Rb5CrCl8 in Cmmm, #65 by r2SCAN+U+rVV10 → volume 37 Å³/atom
HgZn(SeCN)4 in I-4, #82 by r2SCAN → volume 22 Å³/atom; vs measured: volume = 21.32 Å³/atom (293 K, diffraction)
C8H14F2O5 in P-1, #2 by r2SCAN+rVV10 → volume 8 Å³/atom
LiVOsSi in F-43m, #216 by r2SCAN → volume 12 Å³/atom
AgCu2TeO6 in C2/c, #15 by r2SCAN → volume 14 Å³/atom
Mn2Rh5SnB2 in P4/mbm, #127 by r2SCAN → volume 13 Å³/atom
Mg3WIr4 in P4/mmm, #123 by r2SCAN → volume 15 Å³/atom
La5Ga2 in Ibam, #72 by r2SCAN → volume 30 Å³/atom
La6Ti2O5S8 in P2_1/m, #11 by r2SCAN → volume 20 Å³/atom
Ti6IrPt in Pm-3, #200 by r2SCAN → volume 16 Å³/atom
Na2TlLaCl6 in R3, #146 by r2SCAN+rVV10 → volume 29 Å³/atom
Ni5Pt6P in Immm by r2SCAN → volume 13 Å³/atom
ZrIrPdGa in F-43m, #216 by r2SCAN → volume 16 Å³/atom
BiFe2OsO8 in Cmmm, #65 by r2SCAN+U → volume 11 Å³/atom
Ca8InGa2 in Immm, #71 by r2SCAN → volume 31 Å³/atom
Ni11Ge2Te4 in P4mm, #99 by r2SCAN+rVV10 → volume 15 Å³/atom
Na3Pu3SnS8 in R-3m, #166 by r2SCAN → volume 25 Å³/atom
Ca2Ni3Al9 in C2/c, #15 by r2SCAN → volume 16 Å³/atom
MnNi2PdPt in P2_1/m, #11 by r2SCAN → volume 13 Å³/atom
CaSnGe2O6 in C2/c, #15 by r2SCAN → volume 14 Å³/atom
Ti5VC5 in C2/m, #12 by r2SCAN → volume 11 Å³/atom
C18H15ISn in P-1, #2 by r2SCAN+rVV10 → volume 12 Å³/atom
BaCu2GaAl2 in Cmcm, #63 by r2SCAN → volume 19 Å³/atom
NaSn3SbTe5 in R3m, #160 by r2SCAN+rVV10 → volume 32 Å³/atom